Compound  Space group  Case  Method  Remark  Result  expt.
FeNiO2  C2/m  +0.5% uniaxial strain along [010]  RPBE  -  largest atomic spin magnetic moment 3.455 μB; strain energy per atom 0.185 meV/atom; σ (uniaxial, tension positive) 0.439 GPa  -
ZrMn<sub>6</sub>Ga<sub>2</sub>Sn<sub>4</sub>  P6/mmm, hexagonal  -  DFT-PBE  -  largest atomic spin magnetic moment 2.470 μB  -
Cu<sub>2</sub>MnSnS<sub>4</sub>  Fmm2, orthorhombic  -  WC  -  largest atomic spin magnetic moment 4.315 μB  Cu2MnSnS4 (I-42m): ordered moment = 4.28 μB (for Mn, at 2 K, by neutron diffraction, on a single crystal)
AuFeOTe  Cmme  -2.25% biaxial strain in the (001) plane, other dimensions held  DFT-PBE  -  largest atomic spin magnetic moment 3.074 μB; strain energy per atom 11.35 meV/atom; direction-averaged in-plane stress σ<sub>ip</sub> (positive for tension) -4.467 GPa  -
CsCl-type GdCd  Pm-3m  on the lattice of CaCd  DFT-PBEsol  -  largest atomic spin magnetic moment 6.936 μB  -
Li<sub>2</sub>NiMn<sub>3</sub>O<sub>8</sub>  R-3m, rhombohedral  biaxial ε<sub>∥</sub> = +1%, (0001) plane  LDA+U  not the ground state  largest atomic spin magnetic moment 3.102 μB  LiNi0.5Mn1.5O4 (P4332): ordered moment = 2.8 μB (for Mn, at 5 K, by neutron diffraction, on a powder)
SrCa<sub>2</sub>Fe<sub>2</sub>O<sub>5</sub>  Immm, orthorhombic  -  PBE+U  -  largest atomic spin magnetic moment 3.680 μB  -
Rb<sub>2</sub>V<sub>4</sub>O<sub>9</sub>  P4<sub>2</sub>/m, tetragonal  -  DFT-r2SCAN  -  largest atomic spin magnetic moment 1.050 μB  -
Li2MnO2  P-3m1  -  SCAN  -  largest atomic spin magnetic moment 4.513 μB  -
MnO  I-4m2, tetragonal  -  DFT-PBE  -  largest atomic spin magnetic moment 4.115 μB  MnO (Fm-3m): ordered moment = 5 μB (for Mn, neutron diffraction)
MnTe  I-4m2, tetragonal  -  DFT (LDA)  -  largest atomic spin magnetic moment 3.990 μB; Voigt–Reuss–Hill shear modulus 3.05 GPa; VRH Young's modulus 8.97 GPa; Poisson's ratio ν<sub>H</sub> in the Hill approximation 0.469; longitudinal wave speed c<sub>L</sub> in a polycrystal 3.053 km s⁻¹; transverse wave speed c<sub>T</sub> in a polycrystalline solid 0.741 km s⁻¹  MnTe (F-43m): Young's modulus = 34 GPa (film, nanoindentation on the); MnTe (NiAs type, P63/mmc): ordered moment = 5 μB (for Mn); MnTe (hexagonal, P63/mmc): longitudinal speed of sound = 3.42 km/s (82 K, in 40 kOe magnetic field), transverse speed of sound = 1.83 km/s (81 K, in 40 kOe magnetic field)
AgBiVO<sub>4</sub>  P4<sub>3</sub>22, tetragonal  -  DFT-r2SCAN  -  largest atomic spin magnetic moment 0.960 μB  -
Sr3CoCrO6  R-3c  -  PBE+U  -  largest atomic spin magnetic moment 2.940 μB  -
Rb<sub>2</sub>FeGe<sub>2</sub>O<sub>6</sub>  C222<sub>1</sub>, orthorhombic  -  PBE+U  -  largest atomic spin magnetic moment 3.710 μB  -
TaCr<sub>3</sub>O<sub>8</sub>  Pc, monoclinic  -  DFT-r2SCAN  -  largest atomic spin magnetic moment 2.670 μB  -
SbFeO<sub>3</sub>  R3c, rhombohedral  ferromagnetic configuration  LAK  -  largest atomic spin magnetic moment 4.198 μB  -
CoAl<sub>2</sub>O<sub>4</sub> spinel  -  -  PBEsol+U  not the ground state  largest atomic spin magnetic moment 2.604 μB  ordered moment = 1.9 μB (spinel, for Co, 3 K, neutron powder diffraction)
NbCr<sub>2</sub>Ru<sub>3</sub>B<sub>3</sub>  Pmma, orthorhombic  -  DFT-PBE  -  largest atomic spin magnetic moment 0.230 μB  -
VCuBr2F  P2/m  -  LAK  -  largest atomic spin magnetic moment 2.664 μB  -
MnP<sub>2</sub>GeS<sub>6</sub>  -  free-standing 2D crystal, lattice fixed to that of MnP<sub>2</sub>GeSe<sub>6</sub>  DFT-PBEsol  -  largest atomic spin magnetic moment 4.157 μB  -
HfVTi<sub>2</sub>O<sub>8</sub>  Cmmm, orthorhombic  under uniaxial strain of +0.8% in the [100] direction  vdW-DF-C09  -  largest atomic spin magnetic moment 0.828 μB  -
cubic CoZrF<sub>6</sub>  -  biaxial ε<sub>∥</sub> = +2%, (110) plane  DFT-r2SCAN  -  largest atomic spin magnetic moment 2.622 μB; strain energy per atom -48.58 meV/atom; direction-averaged in-plane stress σ<sub>ip</sub> (positive for tension) 1.602 GPa  -
EuPdNiAs2  P4/nmm  lattice parameters set to EuPdPtAs2 values  WC  -  largest atomic spin magnetic moment 6.677 μB  -
NaMnH3  Pm-3m  +1.5% biaxial strain in the (111) plane  DFT-PBEsol  not the ground state  largest atomic spin magnetic moment 3.792 μB; strain energy per atom 1.327 meV/atom; direction-averaged in-plane stress σ<sub>ip</sub> (positive for tension) 1.559 GPa  -